Simulation summary

formula & symmetry & case & experiment & functional & remark & calculated energy band gap [eV] \\
\hline
SnSSe & - & 2D form & - & PBEsol+SOC & - & 0.0 \\
LaAlO₃ & Imma & - & LaAlO3 (perovskite, R-3c): band gap 5.6 eV & PBE0@PBE & - & 6.3 \\
PbSrTi₂O₆ & P4mm & [110] axis strained uniaxially by +1.5% & Pb0.5Sr0.5TiO3 (alloy): optical gap 3.55 eV (film) & DFT (PBEsol) & - & 1.8 \\
BiAlO₃ & R-3 & - & - & revTPSS & - & 3.1 \\
TiTaAl₂ & P3m1 & - & - & DFT (PBEsol) & - & 0.0 \\
K₂BaMgP₂O₈ & P-3m1 & -1.5% equibiaxial strain in (0001) & - & HSE06@PBE & - & 7.5 \\
W₂MoO₉ & Cmmm & +0.75% equibiaxial strain in (001) & - & HSE06@PBE & - & 1.8 \\
VTa₂NbS₈ & Pmmm & -3% equibiaxial strain in (001) & - & DFT (r2SCAN) & - & 0.0 \\
MgZnO₂ & Pm & - & MgZnO2 (alloy, P63mc): band gap 4.5 eV (film) & HSE06@PBE & - & 4.0 \\
B27 TiSi & - & [010] axis strained uniaxially by -3.6% & unstrained TiSi (Pnma): band gap 0 eV (metallic, no gap) & PW91 & - & 0.0 \\
Mn₃TeO₆ & R3 & - & Mn3TeO6 (R-3): band gap 2.6 eV (powder, UV-vis diffuse reflectance) & DFT (PBE) & - & 0.0 \\
SnGeO₄ & Cmmm & - & - & GW (G0W0 from PBE) & - & 2.2 \\
Mo2Ni3Ag3 & Pm & +4.5% shear strain between [010] and [100] & - & revTPSS & - & 0.0 \\
RbLaS2 & R-3m & +2.4% biaxial strain in the (10-10) plane & RbLaS2 (R-3m): band gap 3.84 eV (doped, band edge in photoluminescence excitation) & DFT (PBEsol) & - & 2.5 \\
Ba3RhVO7 & I4mm & - & - & optB88-vdW & - & 0.0 \\
B1 CsBr & - & - & CsBr (Pm-3m): band gap 7.18 eV & HSE06@PBE & - & 5.6 \\
SbGaP₂ & P3m1 & - & - & PBE+D3(BJ) & - & 0.0 \\
BN & P-6m2 & +2% equibiaxial strain in (0001) & unstrained BN (P-6m2): optical gap 6.04 eV (deep-UV cryogenic micro-photoluminescence of the exciton) & hybrid DFT (HSE06) & - & 5.6 \\
NaLiS2 & P3m1 & +1.5% biaxial strain in the (0001) plane, other dimensions held & - & HSE06@PBE & - & 2.3 \\
Mo5B2Si & I4/mcm & at 7.5 GPa & Mo5B2Si (Mo5B2Si type (T2 phase), I4/mcm) at ambient pressure: band gap 0 eV (a metal, no gap) & vdW-DF2 & - & 0.0 \\
LuTaO4 & P-4m2 & at 4 GPa & - & DFT (PBEsol) & doubtful & 2.4 \\
Ge11C & P3m1 & +0.8% biaxial strain in the (0001) plane & - & DFT (PBEsol) & - & 0.0 \\
NaLiSi2 & Imm2 & at 3 GPa & - & HSEsol & - & 0.0 \\
Ca₃AsSb & Pm-3m & under uniaxial strain of +2.4% in the [110] direction, other dimensions fixed & - & PBE0 & - & 1.5 \\